ordered In0.75Al0.25As in P3m1, #156 by r2SCAN → volume 27 Å³ per atom
CaSiSeO6 in P312, #149 by PBEsol → volume 11 Å³ per atom
damiaoite (PtIn2), ε_[110] = +0.75%, uniaxial by MACE-MPA-0 (machine-learned potential) → volume 23 Å³ per atom [experiment: unstrained PtIn2 (Fm-3m): volume 21.37 Å³/atom (diffraction)]
Lu2C3N6 in R-3c, #167, ε_[1-100] = +1.6%, uniaxial by PBEsol → volume 15 Å³ per atom [experiment: unstrained Lu2C3N6 (R-3c): volume 15.13 Å³/atom (293 K, diffraction)]
TiRuFeAl in I-4m2, #119 by PBEsol → volume 13 Å³ per atom
ZrTaZn in Imma, #74 by r2SCAN → volume 19 Å³ per atom
PdRuF6 in R-3, -1% biaxial strain in the (0001) plane by SevenNet-0 (machine-learned potential) → volume 14 Å³ per atom
Mn2CoSn in F-43m, #216, ε_[111] = +2.4%, uniaxial by r2SCAN → volume 15 Å³ per atom
Ca3TaO4 in P2/c by SevenNet-l3i5 (machine-learned potential) → volume 13 Å³ per atom
Pt5Au in P4/mmm, #123, biaxially strained by +1.2% in the (001) plane by PBEsol → volume 15 Å³ per atom
ordered Hg0.75Zn0.25Se0.5Te0.5 in Amm2, #38 by r2SCAN+rVV10 → volume 30 Å³ per atom
ordered Cd0.5Hg0.5Sn0.5Ge0.5As2 in I-4, #82 by PBEsol → volume 27 Å³ per atom
YTiRh2 in P4/mmm, #123 by r2SCAN → volume 17 Å³ per atom
SrPd2Ga3 in P6/mmm, #191 by PET-OMat-S (machine-learned potential) → volume 19 Å³ per atom
CoAuCu in P3m1, #156 by r2SCAN+rVV10 → volume 14 Å³ per atom
D022 VAl3 in I4/mmm, #139, biaxially strained by +1% in the (110) plane by LDA → volume 14 Å³ per atom